DFT results

Calculations on Co₈TaTi₃ (R3m) with SevenNet-l3i5 (machine-learned potential) yield a formation energy of -0.33 eV/atom.
Calculations on Hg₂Te₃Zn (C2) (-0.5% uniaxial strain parallel to [001]) with PBEsol yield a longest distance from Hg to its first shell of neighbours of 2.736 Å and a mean transverse strain of 0.179 %.
Calculations on Rb2TeCl3Br3 (R3m) (+4.5% uniaxial strain along [11-20]) with HSE06@PBE yield a calculated band gap of 2.85 eV.
Calculations on MgS₂SeZn₂ (P3m1) (under an applied pressure of 3 GPa) with PBEsol yield a calculated band gap of 1.74 eV.
With GFN1-xTB (tight binding), we obtain for N₅NbV₄ (R3̄m) a volume of 8.0 Å³/atom.
With PBE, we obtain for Al₃BiO₆ (Pm) a density of 5.222 g/cm³, a mean distance to the nearest neighbour of 1.824 Å, a lattice constant a of 6.281 Å, a lattice constant b of 3.066 Å, a lattice constant c of 6.758 Å and a β of the conventional cell of 109.5 °.
Calculations on AsBi₄ITe₄ (C2/m) ((100) plane strained biaxially by +1%) with PET-OMat-S+D3(BJ) (machine-learned potential) yield an energy relative to the unstrained cell of 0.898 meV/atom and a mean in-plane stress, positive in tension of 0.444 GPa.
With PET-OMat-S (machine-learned potential), we obtain for MnO₈SnTa₂ (C2/m) a shear modulus (Hill average) of 34.32 GPa and a Young's modulus (Hill average) of 85.65 GPa.
With optB86b-vdW+U, we obtain for Fe₂OSe (Cmmm) ((001) in-plane biaxial strain of +2%, no out-of-plane cell relaxation) a largest spin moment on one atom of 3.524 μB.
With MACE-MPA-0 (machine-learned potential), we obtain for AgAs₂CoSi₂ (R3m) a volume of 17.1 Å³/atom.
Calculations on Ge (Ia-3) with SevenNet-l3i5 (machine-learned potential) yield a volume of 22.0 Å³/atom. As measured, Ge (Fd-3m) has a volume of 22.63 Å³/atom (298 K, diffraction).
With MS2, we obtain for TaW2Mo2 (Cm) a density of states within about 0.2 eV of the Fermi level of 0.408 states/eV per atom.
Calculations on BaRuO2S (P4/mmm) with MACE-MPA-0 (machine-learned potential) yield a lowest optical phonon at the zone centre (negative if imaginary) of -144.1 cm⁻¹.
With HSE06@PBE, we obtain for a two-dimensional structure of MoTe₄W an ionization potential of 4.87 eV.
Calculations on CdS₂Zn (P3m1) (under an applied pressure of 6 GPa) with HSE06@PBE yield a calculated band gap of 2.63 eV.
With Stillinger-Weber (force field), we obtain for Cd₇S₄Se₃ (R3m) a bulk modulus of 58 GPa.